DFT results

Task: estimate the GGA-PBEsol result for a neutral Co vacancy in CoCu5 in R-3m (24-atom cell).
Answer: D(E) averaged from about 0.4 eV below to about 0.4 eV above E_F 0.719 states/eV per atom, DOS spin polarization near E_F -51.56 %, total spin moment per cell 4.737 Bohr magnetons and maximum local spin moment 1.464 Bohr magnetons

Q: What does PBE+D3(BJ) give for a 2D sheet of monoclinic GaB₃N₃As in Cm (number of layers: 2) (remark: doubtful)?
A: The work function φ is 2.93 eV.

Experimentally, CdGeP2 (I-42d) has a formation enthalpy of -0.252 eV/atom.
Q: What does GGA-PBEsol give for chalcopyrite CdGeP2 in I-42d?
A: The formation energy from the elements is -0.09 eV/atom.

Experimentally, CoAs (Pnma) has a formation enthalpy of -13.6 kcal/mol (CoP type, 298 K).
Q: What does GGA-PBE give for orthorhombic cobalt arsenide in Pnma?
A: The formation energy from the elements is -0.29 eV/atom.

Q: What does rev-vdW-DF2 give for monoclinic TaNbTiVO₈ in Cm?
A: The D(E) averaged from about 0.4 eV below to about 0.4 eV above E_F is 0.382 states/eV per atom, the DOS spin polarization near E_F is 52.48 % and the maximum local spin moment is 1.776 Bohr magnetons.

Q: What does PET-MAD-S 1.6 (machine-learned potential) give for hexagonal tantalum vanadium nitride (Ta₂VN₃) in P6̄?
A: The Hill-averaged shear modulus G_H is 154.8 GPa, the modulus of elasticity (Hill average) is 388.2 GPa, the second-order elastic constant C11 is 454.0 GPa, the second-order elastic constant C12 is 220.3 GPa, the second-order elastic constant C13 is 106.1 GPa and the second-order elastic constant C33 is 595.5 GPa.

Q: What does GGA-PBE give for Sb substituting for S in a sheet of HfS2 (12.5% Sb) (remark: doubtful)?
A: The total spin moment per cell is 0.119 Bohr magnetons and the maximum local spin moment is 0.030 Bohr magnetons.

In experiments on CO2 (Pa-3), the volume is 14.82 Å³/atom (150 K, diffraction).
Q: What does GGA-PBEsol give for alpha-quartz-type carbon dioxide?
A: The volume is 7.2 Å³ per atom.